DFT results

According to GGA-PBE, IrNiCuAl3 in P4mm has a lattice parameter a of 2.978 Å, a c of 8.835 Å, a calculated density of 8.381 g cm⁻³, an average nearest-neighbor distance ⟨d<sub>NN</sub>⟩ of 2.553 Å and a shortest interatomic distance d<sub>min</sub> of 2.514 Å.
According to r2SCAN meta-GGA, ordered Hf<sub>0.5</sub>Ti<sub>0.5</sub>WO<sub>4</sub> in Cmmm, no. 65 has a lattice parameter a of 6.689 Å, a lattice parameter b of 6.904 Å and a c of 5.902 Å.
According to GGA-PBEsol, Ge incorporated on the Al sublattice (GeAl) in Ti<sub>4</sub>AlC<sub>2</sub>Sb in P-6m2, no. 187 (1 in 4) has a lattice parameter a of 3.118 Å, a c of 13.32 Å, an avg. dopant–NN distance (12 neighbors) of 2.972 Å and a lattice volume change on a per-atom basis of -0.665 %.
According to r2SCAN meta-GGA, N substituting for C in CaC2-II in C2/c (25% N) has a lattice parameter a of 6.559 Å, a lattice parameter b of 4.100 Å, a c of 7.103 Å, an average distance from the dopant site to its nearest neighbor of 1.218 Å and a lattice volume change on a per-atom basis of -6.023 %.
According to r2SCAN meta-GGA, B incorporated on the C sublattice (BC) in TiWC<sub>2</sub> in R-3m, no. 166 (1 in 26) has a lattice parameter a of 3.060 Å, a c of 15.12 Å, an avg. dopant–NN distance (6 neighbors) of 2.190 Å and a lattice volume change on a per-atom basis of 0.303 %.
At the GGA-PBEsol level, YNi<sub>2</sub>B<sub>2</sub>C in I4/mmm, no. 139 shows a lattice parameter a of 3.502 Å and a c of 10.32 Å. As measured, it has a = 3.526 Å (diffraction).
According to GGA-PBE, CeFeNiSi in Cmcm, no. 63 has a lattice parameter a of 3.979 Å, a lattice parameter b of 16.48 Å, a c of 3.983 Å, a calculated density of 7.192 g cm⁻³, an average nearest-neighbor distance ⟨d<sub>NN</sub>⟩ of 2.480 Å and a shortest interatomic distance d<sub>min</sub> of 2.273 Å.
At the GGA-PBEsol level, Al<sub>3</sub>PAsSb in Cm, no. 8 shows a lattice parameter a of 13.50 Å, a lattice parameter b of 4.074 Å and a c of 5.758 Å.
According to GGA-PBE, Zn substituting for Al in Ba2AlTaO6 in P4/mmm (1 in 4) has a lattice parameter a of 4.037 Å, a c of 8.261 Å, an avg. dopant–NN distance (6 neighbors) of 2.196 Å and a lattice volume change on a per-atom basis of 2.369 %.
According to GGA-PBE, Sn substituting for Si (site 4 of 6) in IrNiSi2 in Pmm2 (16.7% Sn) has a lattice parameter a of 2.959 Å, a lattice parameter b of 3.585 Å, a c of 15.51 Å, an avg. dopant–NN distance (6 neighbors) of 2.653 Å and a lattice volume change on a per-atom basis of 6.787 %.
At the PBE+D3(BJ) level, As incorporated on the S sublattice (AsS) (site 2 of 5) in ZrSn<sub>2</sub>S<sub>5</sub>Se in P3m1, no. 156 (20% As) shows a lattice parameter a of 3.647 Å, a c of 17.97 Å, an avg. dopant–NN distance (3 neighbors) of 2.824 Å and a lattice volume change on a per-atom basis of 0.844 %.
According to GGA-PBEsol, BiSbTe in P3m1 has a lattice parameter a of 4.380 Å, a c of 17.55 Å, a calculated density of 7.831 g cm⁻³, an average nearest-neighbor distance ⟨d<sub>NN</sub>⟩ of 3.034 Å and a shortest interatomic distance d<sub>min</sub> of 2.989 Å.
At the GGA-PBE level, HfNbC<sub>2</sub> in R-3m, no. 166 shows a lattice parameter a of 3.220 Å, a c of 15.83 Å, a calculated density of 10.36 g cm⁻³, an average nearest-neighbor distance ⟨d<sub>NN</sub>⟩ of 2.268 Å and a shortest interatomic distance d<sub>min</sub> of 2.257 Å.
According to DFT-LDA, Ag<sub>3</sub>Zn in C2/m, no. 12 has a lattice parameter a of 9.265 Å, a lattice parameter b of 2.846 Å, a c of 4.786 Å, a calculated density of 10.50 g cm⁻³, an average nearest-neighbor distance ⟨d<sub>NN</sub>⟩ of 2.712 Å and a ∠(a, c) of the conventional cell of 102.9 degrees.
According to GGA-PBE, GaAlO<sub>3</sub> in Cm, no. 8 has a lattice parameter a of 12.22 Å, a lattice parameter b of 3.011 Å, a c of 5.772 Å, a calculated density of 4.657 g cm⁻³, an average nearest-neighbor distance ⟨d<sub>NN</sub>⟩ of 1.842 Å and a ∠(a, c) of the conventional cell of 103.8 degrees.
At the r2SCAN meta-GGA level, a substitutional Sb dopant (SbSi) (site 2 of 2) in Si-XII (1 in 32) shows a lattice parameter a of 9.508 Å, a c of 5.678 Å, an avg. dopant–NN distance (4 neighbors) of 2.627 Å and a lattice volume change on a per-atom basis of 2.033 %.
At the r2SCAN meta-GGA level, C incorporated on the N sublattice (CN) in Na<sub>2</sub>NBr in P-6m2, no. 187 (1 in 8) shows a lattice parameter a of 3.994 Å, a c of 11.97 Å, an average distance from the dopant site to its nearest neighbor of 1.209 Å and a lattice volume change on a per-atom basis of 1.267 %.
According to GGA-PBE, CoNiSi4 in P4/mmm has a lattice parameter a of 3.812 Å and a c of 5.365 Å.
At the GGA-PBEsol level, a sheet of AlGa5Se3S3 shows a lattice parameter a of 9.794 Å, a lattice parameter b of 11.04 Å and a height difference Δz between the highest and lowest atoms of 3.114 Å.
According to r2SCAN meta-GGA, CrTiN<sub>2</sub> in R-3m, no. 166 has a lattice parameter a of 2.993 Å and a c of 14.20 Å.
At the GGA-PBE level, monoclinic InGaO<sub>3</sub> shows a lattice parameter a of 13.21 Å, a lattice parameter b of 3.264 Å and a c of 6.086 Å.
According to r²SCAN+D3(BJ), Mg incorporated on the Sb sublattice (MgSb) in paraelectric SbSI (1 in 8) has a lattice parameter a of 8.690 Å, a lattice parameter b of 3.997 Å, a c of 10.38 Å, an avg. dopant–NN distance (3 neighbors) of 2.539 Å and a lattice volume change on a per-atom basis of -0.294 %.
At the GGA-PBEsol level, full-Heusler Co<sub>2</sub>MnGa shows a lattice parameter a of 5.629 Å. When it is measured, a = 5.77 Å (L21 full Heusler, 300 K, powder XRD).
According to rVV10, ordered Sn<sub>0.25</sub>Ge<sub>0.75</sub>S<sub>0.25</sub>Se<sub>0.75</sub> in Pm, no. 6 has a lattice parameter a of 4.529 Å, a lattice parameter b of 3.966 Å, a c of 11.24 Å, a calculated density of 4.981 g cm⁻³, an average nearest-neighbor distance ⟨d<sub>NN</sub>⟩ of 2.598 Å and a mean nearest-neighbour (NN) distance of sulfur for a coordination number of 3 of 2.524 Å.